Simulation summary

Formula	Space group	System	measured	Functional	Remark	Result
InTi2ScC	#123	-	-	r2SCAN+SOC	-	atomic volume 16.2 Å^3/atom
Au2SiS3	Cc	-	-	r2SCAN meta-GGA	-	wavenumber of the lowest-lying optical phonon at the Brillouin zone centre (negative if imaginary) 27.68 cm-1; average electronic part of the relative permittivity 7.153; long-wavelength refractive index n_∞ averaged over polarisation directions 2.675
YFCl2	#15	-	-	r2SCAN-L	-	formation enthalpy -3.12 eV per atom
zinc-blende Si0.5Ge0.5	-	+3% [001]/[110] shear strain	-	vdW-DF3-opt2	-	computed E_g (direct) 1.186 eV
Cs4BeSb2	R-3m	-	-	HSE06 hybrid DFT	-	computed energy gap 1.58 eV
W2CaBaO8	#82	-	-	HSE12s	doubtful: it includes the strain energy of another functional's geometry	BaWO4–CaWO4 mixing energy (I41/a endmembers as reference) 34.47 meV per atom
AgAlTe2 (silver aluminum ditelluride)	#122	-	band gap = 2.35 eV	HSE06 hybrid DFT	-	computed energy gap 2.06 eV
Al2Mg3Se6	#146	-	-	B3PW91	-	computed energy gap 3.48 eV
RbMoTeO6	P312	-1% uniaxial strain along [0001]	-	PBEsol+DMFT	-	maximum long-time d-shell magnetic moment in the paramagnetic phase 0.375 μ_B; max. d-shell μ_inst 1.594 μ_B; quasiparticle mass enhancement 1/Z 1.591
NbCo2B2	I4/mmm	-	-	GAM	-	computed energy gap 0.00 eV
MoN2F4	#2	-	-	vdW-DF2	-	magnetization M 0.29 μB/atom
Cd2SrBa2	#164	-	-	HSE06 hybrid DFT	-	formation enthalpy -0.20 eV per atom